Simulation summary

LDA predicts that NbPtTe₄ (P2/m) (at p = 3 GPa) has an electronic density of states near the Fermi level (within about 0.2 eV) of 0.651 states/eV per atom.
PBE predicts that a two-dimensional (2D) nanosheet of AlI₂Pd₅ (+0.75% in-plane uniaxial strain perpendicular to the shortest lattice vector) has an electronic density of states near the Fermi level (within about 0.2 eV) of 0.352 states/eV per atom.
LDA predicts that Se₃TaTeW (P3m1) has an electronic density of states near the Fermi level (within about 0.2 eV) of 0.491 states/eV per atom.
PBEsol gives CaFeO₆Sc₂ (R3̄) an electronic density of states near the Fermi level (within about 0.2 eV) of 0.550 states/eV per atom, a spin polarisation near the Fermi level of -100 % and a maximum local spin moment of 1.709 μ_B.
LDA gives NiSi₄Ti (R3̄m) (ε_[112̄0] = -0.5%, uniaxial) an electronic density of states near the Fermi level (within about 0.2 eV) of 0.335 states/eV per atom, a strain energy per atom of 0.168 meV atom⁻¹ and an applied uniaxial stress (σ > 0 for tension) of -0.798 GPa.
WC gives PdSn₄ (Ccce) an electronic density of states near the Fermi level (within about 0.2 eV) of 0.340 states/eV per atom.
PBE gives a sheet of TaMoS4 an electronic density of states near the Fermi level (within about 0.2 eV) of 0.435 states/eV per atom.
RPBE gives TiCrN (P3m1) (on the lattice of TiWN) (remark: doubtful) an electronic density of states near the Fermi level (within about 0.2 eV) of 0.560 states/eV per atom and an average vF of 2.880 10⁵ m/s.
PBE predicts that CaCu5-type Co₅La (+0.75% (0001) biaxial strain) has an electronic density of states near the Fermi level (within about 0.2 eV) of 1.701 states/eV per atom, a spin polarisation near the Fermi level of -81.23 %, a maximum local spin moment of 1.516 μ_B, a strain energy per atom of 0.813 meV atom⁻¹ and a mean in-plane stress σ∥ (positive = tensile) of 1.070 GPa. In experiments on unstrained Co5La (P6/mmm), the ordered moment is 1.76 μB (for Co, 293 K, time-of-flight neutron powder diffraction).
PBE gives FeIr₂Ni (P4/mmm) (remark: not the ground state) an electronic density of states near the Fermi level (within about 0.2 eV) of 1.331 states/eV per atom, an average vF of 3.217 10⁵ m/s, a spin polarisation near the Fermi level of -12.07 % and a maximum local spin moment of 2.014 μ_B.
PBEsol predicts that CCr₂N (P6̄m2) has an electronic density of states near the Fermi level (within about 0.2 eV) of 0.486 states/eV per atom.
rev-vdW-DF2 predicts that IrSi₂V (Pmc2₁) (biaxially strained by -3% in the (001) plane, cell otherwise fixed) has an electronic density of states near the Fermi level (within about 0.2 eV) of 0.482 states/eV per atom.